We ran HSE on double perovskite YBa₂SbO₆ [No. 225] and found that its formation energy is -2.76 eV/atom.
When Bi2TeSe2 (R-3m) is measured, the volume is 29.43 Å³/atom (diffraction). When Bi₂TeSe₂ [No. 160] is calculated with HSE06+D3, the volume is 28.8 Å³/atom.
When CuIn₃Se₅ (copper indium selenide) [No. 1] is calculated with HSE, the calculated least direct gap is 1.18 eV.
We ran r²SCAN on LuBi₃O₆ (lutetium bismuth oxide) [No. 148] and found that its formation energy is -1.86 eV/atom.
We ran HSE06+D3 on Sn₂Se₃ (tin selenide) [No. 62] and found that its formation energy is -0.46 eV/atom.
When YPt₇Si₂ (yttrium platinum silicide) [No. 139] is calculated with Ziman's formula (on r2SCAN's electron-phonon coupling, with PBEsol's spin-orbit correction), the rise of the phonon-limited resistivity with temperature at 300 K in r2SCAN, with any correction for spin-orbit coupling is 0.363 % per K.
We ran r2SCAN+rVV10 on the (203) surface of KGaSb4 [Pnma] (remark: may be polar) and found that its surface energy is 0.58 J/m2.
When BiIn₄Te₃ (bismuth indium telluride) [No. 139] is calculated with r2SCAN+rVV10, the plasma frequency along a is 6.20 eV, the plasma frequency along b is 6.20 eV, the plasma frequency along c is 5.79 eV and the highest plasma frequency of any direction is 6.20 eV.
When Sr₂La₂O₅ (strontium lanthanum oxide) [No. 12] is calculated with r²SCAN, the volume is 17.2 Å³/atom.
We ran r²SCAN on intermetallic CaMg₄Ga₂ [No. 136] and found that its spread of the superconducting gap over the Fermi surface in r2SCAN, with any correction for spin-orbit coupling is 67 %, its London penetration depth without defects in r2SCAN, with any correction for spin-orbit coupling is 70 nm, its coherence length without defects in r2SCAN, with any correction for spin-orbit coupling is 307 nm, its product of λ and the phonons' mean square energy in r2SCAN, with any correction for spin-orbit coupling is 155 meV² and its logarithmic mean energy of the phonons that couple in r2SCAN, with any correction for spin-orbit coupling is 11.8 meV.
Experiment gives Ag2CO3 (P21/m) a volume of 12.57 Å³/atom (diffraction). We ran optB86b-vdW on monoclinic Ag₂CO₃ and found that its volume is 12.5 Å³/atom.
When Cd₃BeS₄ (cadmium beryllium sulfide) [No. 31] is calculated with r²SCAN, the bulk modulus is 68 GPa.